Simulation summary

| formula | space group | functional | result | measured |
|---|---|---|---|---|
| C₂₀H₂₀N₆NiO₁₀ | P1̄ | r2SCAN+rVV10 | rate of change of the band gap with pressure -97.8 meV/GPa; theoretical slope of Eg versus the natural logarithm of volume 1.76 eV; theoretical rate of change of the minimum vertical gap with the natural logarithm of volume 1.56 eV; bulk modulus −V(∂P/∂V) 18.0 GPa | - |
| mullite-type Bi₂Fe₄O₉ | - | r2SCAN+U | rate of change of the band gap with pressure -10.5 meV/GPa; theoretical slope of Eg versus the natural logarithm of volume 0.91 eV; theoretical rate of change of the minimum vertical gap with the natural logarithm of volume 0.78 eV; logarithmic volume derivative of the magnetic moment 0.06; bulk modulus −V(∂P/∂V) 87.0 GPa | bulk modulus 74 GPa (X-ray diffraction in a diamond anvil cell) |
| La₃NiAlS₇ | P6₃ | DFT (r2SCAN) | rate of change of the band gap with pressure -35.0 meV/GPa; theoretical slope of Eg versus the natural logarithm of volume 2.01 eV; theoretical rate of change of the minimum vertical gap with the natural logarithm of volume 0.99 eV; logarithmic volume derivative of the magnetic moment 0.18; bulk modulus −V(∂P/∂V) 57.4 GPa | - |
| Ge₂SiS₄ | P2₁/c | r2SCAN+rVV10 | rate of change of the band gap with pressure -118 meV/GPa; theoretical slope of Eg versus the natural logarithm of volume 1.98 eV; theoretical rate of change of the minimum vertical gap with the natural logarithm of volume 1.78 eV; bulk modulus −V(∂P/∂V) 16.8 GPa | - |
| C₇H₇BrO | P2₁ | r2SCAN+rVV10 | rate of change of the band gap with pressure -144 meV/GPa; theoretical slope of Eg versus the natural logarithm of volume 1.82 eV; theoretical rate of change of the minimum vertical gap with the natural logarithm of volume 1.04 eV; bulk modulus −V(∂P/∂V) 12.7 GPa | - |
| CaN | C2/m | DFT (r2SCAN) | rate of change of the band gap with pressure -16.3 meV/GPa; theoretical slope of Eg versus the natural logarithm of volume 0.86 eV; theoretical rate of change of the minimum vertical gap with the natural logarithm of volume 0.86 eV; logarithmic volume derivative of the magnetic moment 0.28; bulk modulus −V(∂P/∂V) 52.7 GPa | - |
| SrMg₂BiSb | P3m1 | r2SCAN+rVV10 | rate of change of the band gap with pressure -16.4 meV/GPa; theoretical slope of Eg versus the natural logarithm of volume 0.66 eV; theoretical rate of change of the minimum vertical gap with the natural logarithm of volume -3.67 eV; bulk modulus −V(∂P/∂V) 40.4 GPa | - |
| Li₅Pt₂H₉ | I4/mcm | DFT (r2SCAN) | rate of change of the band gap with pressure -63.2 meV/GPa; theoretical slope of Eg versus the natural logarithm of volume 2.48 eV; theoretical rate of change of the minimum vertical gap with the natural logarithm of volume 1.13 eV; bulk modulus −V(∂P/∂V) 39.3 GPa | - |